DFT results

MoVC2 (space group R3m) by optB88-vdW (remark: doubtful: it includes the strain energy of another functional's geometry) -> enthalpy of formation 0.2 eV per atom
Cd2HgSe3 (space group I-4m2) by PBEsol -> enthalpy of formation -0.4 eV per atom
VFeSb (space group F-43m) by PET-OMat-S (machine-learned potential) -> enthalpy of formation -0.2 eV per atom
NiAgAl (space group I4mm) by PET-OMat-S (machine-learned potential) -> enthalpy of formation -0.2 eV per atom
MgZn3Se4 (space group P-43m) by PET-OMAD-S (machine-learned potential) -> enthalpy of formation -0.8 eV per atom
TaReMoP3 (space group P-6) by PET-OMAD-S (machine-learned potential) -> enthalpy of formation -0.7 eV per atom
CaAl2Ge2 (space group P-3m1) by PET-OMAD-S (machine-learned potential) -> enthalpy of formation -0.4 eV per atom
CaCd2Sb2 (space group P-3m1) by PBE -> enthalpy of formation -0.5 eV per atom
Ca2PBr (space group R-3m) by PET-OMat-S (machine-learned potential) -> enthalpy of formation -1.6 eV per atom
TiTaVC3 (space group I4mm) by PET-OMat-S (machine-learned potential) -> enthalpy of formation -0.7 eV per atom
Hf2Cd (space group I4/mmm) by PET-OMAD-S (machine-learned potential) -> enthalpy of formation -0.1 eV per atom
RhO2 (space group P42/mnm) by LDA -> enthalpy of formation -1.2 eV per atom; vs expt.: formation enthalpy = -244.9 kJ/mol, or -0.8462 eV/atom (powder, 298.15 K, solid-state EMF cell)
HfNbCSi (space group P4/mmm) by PET-OMat-S (machine-learned potential) -> enthalpy of formation -0.1 eV per atom
lithium fluoride (LiF) by PBEsol -> enthalpy of formation -3.0 eV per atom; vs expt.: formation enthalpy = -617 kJ/mol, or -3.2 eV/atom (298 K)
Mo2AsP (space group P-6m2) by r2SCAN -> enthalpy of formation -0.5 eV per atom
TiAgMoAl5 (space group P4/mmm) by PET-OMat-S (machine-learned potential) -> enthalpy of formation -0.2 eV per atom
antiperovskite Sc3InC (space group Pm-3m) by PBEsol+SOC -> enthalpy of formation -0.7 eV per atom
half-Heusler magnesium silver antimonide by PBEsol -> enthalpy of formation -0.3 eV per atom
TiSiC2 (space group P-4m2) by rSCAN -> enthalpy of formation -0.2 eV per atom
WMoGeSi (space group P3m1) by PBEsol -> enthalpy of formation -0.1 eV per atom
WMo2Ru (space group Fm-3m) by PET-OMAD-S (machine-learned potential) -> enthalpy of formation 0.2 eV per atom
TaVC2 (space group P-6m2) by r²SCAN+SOC -> enthalpy of formation -0.5 eV per atom
LaCd2Ge2 (space group P-3m1) by PBEsol -> enthalpy of formation -0.4 eV per atom
rocksalt barium monosulfide (space group Fm-3m) by PBE+D3(BJ) -> enthalpy of formation -2.3 eV per atom; vs expt.: formation enthalpy = -460.2 kJ/mol (298.15 K)